ordered Mg3Sb0.5As1.5 (Cm, monoclinic)
functional: PBE
enthalpy of formation: -0.53 eV/atom

Pd2Si (P31m, trigonal), Ge_Si (site 2 of 2), on 1 of 9 sublattice sites
functional: PBE
ΔE_sub: 0.65 eV

BaCu2As2 (I4/mmm, tetragonal), (101) slab, 7.9 Å thick layer
functional: PBEsol
electron work function: 4.36 eV

LiCuClBr (P3m1)
functional: PBEsol
elastic modulus C33: 58.28 GPa
elastic modulus C44: 5.86 GPa
Voigt-Reuss-Hill Poisson ratio ν_VRH: 0.388
v_L (polycrystal): 3.660 km s⁻¹
shear sound speed (polycrystalline): 1.564 km s⁻¹
elastic-constant Debye temperature T_D: 191.3 K

Ni3Sn2Sb2 (C2/m)
functional: MACE-MPA-0 (machine-learned potential)
K_0: 92 GPa

ordered In0.5Al1.5O3 (R3, rhombohedral), In_Al^{×} (site 2 of 3), 40-site supercell
functional: HSE06@PBE
calculated width of the largest electronic gap close to E_F: 5.389 eV
calculated E_gap (HOMO-LUMO): 5.389 eV

AgCuIn4 (I422), (100) surface, 13.7 Å film
functional: PBE
average nearest-neighbour interatomic distance: 2.805 Å
height difference between the highest and lowest nuclei in the film: 12.49 Å
minimum atomic pair distance r_min: 2.743 Å

Hf2ZrTa3N6 (P-62m, hexagonal)
functional: PBE
theoretical density: 13.22 g cm⁻³
average nearest-neighbour interatomic distance: 2.224 Å
unit-cell parameter a: 5.288 Å
c-axis lattice parameter: 5.577 Å
average distance from Zr to its 6 nearest neighbors: 2.296 Å
average distance from Hf to its 6 nearest neighbors: 2.278 Å

ordered AlP0.8As0.2 (R3m, rhombohedral), (11-20) slab, 7.8 Å thick layer
functional: HSE06
calculated minimum direct band gap: 2.218 eV

zinc-blende InP (F-43m, cubic), (110) slab, 12.6 Å thick layer
functional: PBE
average nearest-neighbour interatomic distance: 2.558 Å
height difference between the highest and lowest nuclei in the film: 11.00 Å
minimum atomic pair distance r_min: 2.540 Å

Sn2S3Se (P-1)
functional: HSE03
calculated width of the largest electronic gap close to E_F: 1.310 eV
calculated E_gap (HOMO-LUMO): 1.310 eV

Zr3Sn (Fm-3m), neutral Zr-on-Sn antisite, 32-atom cell, Zr-rich
functional: PBE
remark: doubtful: it includes the strain energy of another functional's geometry
E_f: 0.50 eV

ordered AlP0.25As0.75 (R3m, rhombohedral), Sn_Al (site 1 of 4), biaxially strained by +3% in the (0001) plane ({111} in cubic notation), substituted fraction 1/16
functional: LDA
remark: doubtful: it includes the strain energy of another functional's geometry
ΔE_sub: 1.36 eV

ScTaO4 (Cmc21)
functional: MACE-MPA-0 (machine-learned potential)
enthalpy of formation: -3.25 eV/atom

AgAu7 (Fm-3m, cubic), V_Au^{×} (next to 2 Ag and 10 Au), Ag-rich environment, 32 atoms per supercell
functional: PET-OMAD-S (machine-learned potential)
E_f: 0.67 eV

chalcopyrite CuGaSe2, (110) slab, 6.0 Å thick layer
functional: PBE
valence band maximum below the vacuum level: 5.33 eV

Cd6S3TeSe2 (P31m, trigonal), (10-10) slab, 19.5 Å thick layer
functional: PBE
average nearest-neighbour interatomic distance: 2.587 Å
height difference between the highest and lowest nuclei in the film: 18.00 Å
minimum atomic pair distance r_min: 2.465 Å

In5AlN6 (P3m1), As substituting for N (site 1 of 6), 1 in 18
functional: vdW-DF2
remark: doubtful: it includes the strain energy of another functional's geometry
ΔE_sub: 1.40 eV

In2O3 (C2/m, monoclinic), (100) slab, 5.8 Å thick layer
functional: r2SCAN+D3(BJ)
E_vac − E_CBM: 5.25 eV
lab value: In2O3 (Ia-3): electron affinity 4.5 eV

ordered GaTe0.5Se0.5, two-dimensional (2D) nanosheet
functional: MACE-MPA-0 (machine-learned potential)
enthalpy of formation: -0.47 eV/atom

HfTe2 (P-3m1), sheet, 5 layers
functional: PBE+D3(BJ)
average nearest-neighbour interatomic distance: 2.872 Å
geometric thickness (center to center of the outermost atoms): 30.00 Å
mean interlayer distance: 6.598 Å

YCuCoP2 (I-4m2, tetragonal)
functional: PBE
density of states within about 0.2 eV of the Fermi energy: 0.346 states/eV per atom

B27 TiSi, Sb_Si, on 1 of 16 sublattice sites
functional: r²SCAN
density of states within about 0.4 eV of the Fermi energy: 0.401 states/eV per atom

InGaSe2 (R3m), sheet, 2 layers
functional: PBE+D3(BJ)
calculated band gap E_g: 1.06 eV

SrRuO3 (Imma, orthorhombic), Ca_Sr, on 1 of 6 sublattice sites
functional: HSE06
net magnetic moment of the simulation cell (spin only): 12 μ_B
maximum local spin moment: 1.198 μ_B

ZrSnSe3Te (P3m1, trigonal), Bi_Sn, on 1 of 4 sublattice sites
functional: r²SCAN
density of states within about 0.4 eV of the Fermi energy: 0.197 states/eV per atom

In2GaTe2Se (P3m1, trigonal)
functional: PBEsol
calculated band gap E_g: 0.00 eV

face-centered cubic Pd
functional: r²SCAN
VRH shear modulus G: 37.89 GPa
isotropic Young's modulus in the Voigt–Reuss–Hill (VRH) scheme: 106.5 GPa
elastic modulus C11: 213.8 GPa
elastic modulus C12: 174.7 GPa
elastic modulus C44: 58.96 GPa
Voigt-Reuss-Hill Poisson ratio ν_VRH: 0.406
lab value: shear modulus 48 GPa (fcc, 293 K), Young's modulus 123 GPa (polycrystal, conventional grain size), C11 227.1 GPa (fcc, 298 K), C12 176.04 GPa (fcc, single crystal, 300 K, adiabatic), C44 71.6 GPa (single crystal, 298 K), Poisson's ratio 0.39 (polycrystal, 295 K)

ordered Sn0.25Ge0.75O2 (C2, monoclinic)
functional: r²SCAN
largest normal-mode wavenumber at the simulation cell's Brillouin-zone center: 938.5 cm⁻¹

orthorhombic Ag2SO4 (Fddd, orthorhombic), (010) slab, 11.3 Å thick layer
functional: r²SCAN
E_vac − E_CBM: 4.68 eV

thortveitite-type In2Ge2O7 (C2/m), (110) surface, 10.6 Å film
functional: HSE06@PBE
calculated minimum direct band gap: 3.338 eV
lab value: bulk In2Ge2O7 (C2/m): band gap 4.43 eV

L10 NiFe, (110) slab, 3.6 Å thick layer
functional: PBEsol
density of states within about 0.2 eV of the Fermi energy: 1.066 states/eV per atom
spin polarization around the Fermi energy: -68.68 %
maximum local spin moment: 2.923 μ_B